Computed values

Compound  Space group  System  experiment  Theory  Remark  Result
Rb3SiTe3  C2/m  on the lattice of K3SiTe3  -  sX-LDA  -  calculated minimum direct band gap 2.382 eV
La2Ag3Pd  Pmm2  -  -  r2SCAN  -  mass density 8.091 g cm⁻³; average nearest-neighbor distance 2.874 Å; a 3.750 Å; lattice parameter b 4.764 Å; cell length c 8.131 Å; average of the 9 shortest interatomic distances from the Pd site 3.066 Å
BaNi4InO7  F-43m  spins parallel  -  LDA  -  magnetic moment 0.37 μB/atom
Ir2NiCu5  C2/m  -  -  PET-OMat-S (machine-learned potential)  -  mean atomic volume 12.7 Å³/atom
Cd2GeSiAs4  I-42m  -  -  PBEsol  -  enthalpy of formation 0.00 eV/atom
V2MoO8  Cmm2  -  -  mBJ  -  conduction-band effective mass 1.32 mₑ
PbZn2O3  Immm  -  -  HSEsol  -  bulk modulus B 148 GPa
Fe2Au5Si  Pbam  -  -  optB88-vdW  not the ground state  DOS near EF (about ±0.4 eV) 0.830 states/eV per atom; spin polarization ratio near the Fermi energy -62.38 %; maximum site-projected spin moment 2.873 Bohr magnetons
YBiCu2Te4  P2/m  -  -  mBJ  doubtful  hole eff. mass (directional harmonic avg.) 0.654 mₑ
AgZnTe2  I-42d  -  -  PET-OMat-S (machine-learned potential)  -  single-crystal elastic constant C44 3.84 GPa; VRH Poisson's ratio 0.453
NbCoNiAl  F-43m  -  -  PBEsol+DMFT  -  largest paramagnetic-state d-shell local moment at long times 0.433 Bohr magnetons; largest instantaneous d-electron local moment 1.717 Bohr magnetons; ratio of the quasiparticle effective mass to the band mass 1.517
ScGeBiTe4  -  free-standing 2D crystal, +1.5% biaxial strain in its plane  -  HSEsol  -  calculated VBM–CBM gap 1.16 eV
SnPTe3  P21/m  on the lattice of SnAsTe3  -  r2SCAN  -  calculated VBM–CBM gap 0.00 eV
Co2NiAl  Fm-3m  +1.6% uniaxial strain along [111]  -  vdW-DF-C09  -  DOS near EF (about ±0.2 eV) 1.054 states/eV per atom; ⟨vF⟩ 1.978 10⁵ m/s; spin polarization ratio near the Fermi energy -56.70 %; maximum site-projected spin moment 0.906 Bohr magnetons
Zr5Se4  I4/m  -  -  SevenNet-l3i5 (machine-learned potential)  -  enthalpy of formation -1.18 eV/atom
RuNiAl2  P4/mmm  -  -  SevenNet-0 (machine-learned potential)  -  mean atomic volume 13.0 Å³/atom
LaWO4  Cmmm  -  -  PET-OMAD-S (machine-learned potential)  doubtful: it relaxed to a cell whose proportions differ from the given one's by over 8%; without LO-TO splitting  highest optical phonon frequency at Γ 807 cm⁻¹
MoAu2  P6/mmm  -  -  r²SCAN+SOC  -  magnetic moment 0.30 μB/atom
Cr2P  Pnma  -  -  PBEsol  -  mass density 6.516 g cm⁻³; average nearest-neighbor distance 2.278 Å; a 5.651 Å; lattice parameter b 3.575 Å; cell length c 6.809 Å; mean radius of the first coordination shell around the chromium site 2.596 Å
HfTi3P2  I4mm  -  -  AM05  doubtful: it includes the strain energy of another functional's geometry  enthalpy of formation -1.15 eV/atom
Ga2SeSTe  Cc  +4.5% shear strain between [010] and [001]  -  PBEsol  doubtful  conduction-band effective mass 0.34 mₑ
GaAl3P2Sb2  Cm  +3% biaxial strain in the (001) plane, other dimensions held  -  PBEsol  -  strain-induced change in total energy 20.18 meV/atom; mean biaxial stress (tension positive) 4.139 GPa
MgZrAu  P4/nmm  -  -  EAM (force field)  -  single-crystal elastic constant C44 46.49 GPa; VRH Poisson's ratio 0.391; longitudinal wave speed cL in a polycrystal 3.402 km/s; polycrystalline transverse sound velocity 1.441 km/s; elastic Debye temperature θD 175.2 K
CsInHgSe2  Cmme  -  -  MACE-MPA-0 (machine-learned potential)  -  lowest Γ-point phonon frequency excluding acoustic modes (imaginary reported as negative) -46.43 cm⁻¹
HfTi4N5  I4/mmm  -  -  r2SCAN  -  a 3.045 Å; cell length c 21.56 Å; mass density 7.309 g cm⁻³; average nearest-neighbor distance 2.100 Å; minimum distance from Ti to its nearest neighbors 2.065 Å; maximum first-shell Ti–neighbour separation r_max 2.279 Å
SnTe2  P63mc  -  -  LDA  doubtful: it relaxed to a cell whose proportions differ from the given one's by over 8%  mean atomic volume 29.4 Å³/atom
D019 Fe3Ga  P63/mmc  -  Fe3Ga (Fm-3m): ordered moment = 2.5 μB (for Fe)  r2SCAN  -  DOS near EF (about ±0.2 eV) 0.487 states/eV per atom; spin polarization ratio near the Fermi energy -31.74 %; maximum site-projected spin moment 2.504 Bohr magnetons
Mg6InAl  P4/mmm  -  -  PBEsol  -  DOS near EF (about ±0.2 eV) 0.394 states/eV per atom
VRu3  I4/mmm  -  -  MACE-MPA-0 (machine-learned potential)  -  enthalpy of formation -0.05 eV/atom
Ni5O8  F-43m  -  -  optB88-vdW  doubtful: the run may have ended in a false, metastable or unconverged electronic or spin state  DOS near EF (about ±0.4 eV) 0.646 states/eV per atom; maximum site-projected spin moment 0.000 Bohr magnetons
Ca2IrZnC  P4/mmm  at 10 GPa  -  LDA  -  calculated VBM–CBM gap 0.00 eV
CoPt3Ni4  Imm2  +1% biaxial strain in the (100) plane  -  HSE06  -  magnetic moment 0.87 μB/atom